We ran rigid-ion Morse (force field) on magnesium orthogermanate (Mg₂GeO₄) (space group I-42d, No. 122) and found that its compression modulus is 104 GPa. In experiments on Mg2GeO4 (Pnma), the bulk modulus is 124.6 GPa (powder, synchrotron XRD in a diamond-anvil cell). We ran HSE06 hybrid DFT on Ta₂CuCS₂ (space group P3m1, No. 156) and found that its E_form is -0.86 eV atom⁻¹. We ran GLLB-SC on ruthenium tetroxide (RuO₄) (space group C2/c, No. 15) (uniaxial strain ε = -1.5% along [100]) and found that its theoretical band gap is 3.79 eV. We ran GGA-PBEsol on Ti₄AlSnC₂ (space group P-6m2, No. 187) (at the lattice parameters of Ti₄AlGeC₂) and found that its N(E) within ~0.2 eV of EF is 0.329 states/eV per atom. We ran GGA-PBEsol on Tl₂NbBr₄I₂ (space group I4/mmm, No. 139) and found that its E_form is -0.88 eV atom⁻¹. When Cu₆Ga₂BiSb (space group P-6m2, No. 187) is calculated with GGA-PBEsol, the E_form is 0.19 eV atom⁻¹. We ran GGA-PBEsol on Ca₂Pd₆Ga (space group C2/m, No. 12) (uniaxial strain ε = +2% along [100]) and found that its N(E) within ~0.2 eV of EF is 0.366 states/eV per atom, its strain energy is 2.294 meV per atom and its uniaxial stress (tension positive) is 2.079 GPa. When kotulskite (palladium monotelluride) (shear strain of +1.5% between the [1-100] and [0001] directions) is calculated with r2SCAN meta-GGA, the theoretical band gap is 0.00 eV. As measured, unstrained PdTe (P63/mmc) has a band gap of 0 eV (a metal, no gap). We ran r2SCAN meta-GGA on Nb₃Co₂NiSi₃ (space group P3m1, No. 156) (uniaxial strain ε = +1% along [0001]) and found that its N(E) within ~0.2 eV of EF is 0.339 states/eV per atom, its strain energy is 0.736 meV per atom and its uniaxial stress (tension positive) is 1.859 GPa. We ran SOGGA11 on Co₃Pt₅ (space group Cmmm, No. 65) (ferromagnetic (100) sheets with alternating magnetization) and found that its N(E) within ~0.4 eV of EF is 1.494 states/eV per atom, its largest on-site spin moment is 1.984 μ_B and its total energy with respect to the ferromagnetically initialised solution is 41.82 meV per Co atom. When Hf2FeSi (space group Pmmn) is calculated with GGA-PBEsol, the E_form is -0.61 eV atom⁻¹. When Ni₇CuN₂ (space group P4/mmm, No. 123) is calculated with GGA-PBEsol, the N(E) within ~0.2 eV of EF is 1.422 states/eV per atom, the spin polarization near EF is -39.42 % and the largest on-site spin moment is 0.635 μ_B.